At the r²SCAN level, rhombohedral intermetallic La<sub>2</sub>Cu<sub>6</sub>Al<sub>11</sub> [R-3m] shows a formation enthalpy of -0.34 eV per atom. According to r2SCAN+U, orthorhombic TlFeCrO<sub>5</sub> (thallium iron chromium oxide) [Ima2] has a formation enthalpy of -1.50 eV per atom. At the GGA-PBE level, orthorhombic CuPdO<sub>2</sub> (copper palladium oxide) [Pmna] shows a formation enthalpy of -0.54 eV per atom. At the r2SCAN+U level, orthorhombic CoF<sub>3</sub> (cobalt fluoride) [C222<sub>1</sub>] shows a formation enthalpy of -2.11 eV per atom. Measurements on CoF3 (R-3c) find a formation enthalpy of -185 kcal/mol (298 K). According to HSE, orthorhombic CsCaThF<sub>7</sub> (cesium calcium thorium fluoride) [Amm2] has a formation enthalpy of -3.94 eV per atom. At the r²SCAN level, tetragonal Sc<sub>2</sub>CO [I4<sub>1</sub>/amd] shows a formation enthalpy of -2.15 eV per atom. According to r2SCAN+U, orthorhombic Co<sub>2</sub>O<sub>3</sub> (cobalt oxide) [Pbcn] has a formation enthalpy of -1.13 eV per atom. According to r²SCAN, monoclinic TlSrPbTaO<sub>6</sub> [P2<sub>1</sub>] has a formation enthalpy of -2.23 eV per atom. According to r²SCAN, rhombohedral Yb<sub>2</sub>PI [R-3m] has a formation enthalpy of -1.60 eV per atom. At the r²SCAN level, orthorhombic TaCrSi (tantalum chromium silicide) [Pnma] (spin-unpolarized) shows a formation enthalpy of -0.39 eV per atom. At the GGA-PBE level, spinel Li<sub>2</sub>MoO<sub>4</sub> shows a formation enthalpy of -2.16 eV per atom. Experiment gives Li2MoO4 (R-3) a formation enthalpy of -1520 kJ/mol (298.15 K, National Bureau of Standards evaluation of thermochemical measurements). According to r2SCAN+rVV10, monoclinic Ba(OH)F·H<sub>2</sub>O [Pm] (spin-unpolarized) has a formation enthalpy of -2.04 eV per atom. According to GGA-PBEsol, tetragonal BaCu<sub>2</sub>As<sub>2</sub> (barium copper arsenide) [I4/mmm] has a formation enthalpy of -0.54 eV per atom. At the r²SCAN level, hexagonal Ta<sub>3</sub>CN [P6<sub>3</sub>mc] shows a formation enthalpy of -0.85 eV per atom. According to GGA-PBE, tetragonal intermetallic Pd<sub>3</sub>Ga [I4/mcm] has a formation enthalpy of -0.48 eV per atom. According to r2SCAN+rVV10, trigonal K<sub>3</sub>H(BH<sub>4</sub>)<sub>2</sub> [P-3m1] has a formation enthalpy of -0.43 eV per atom.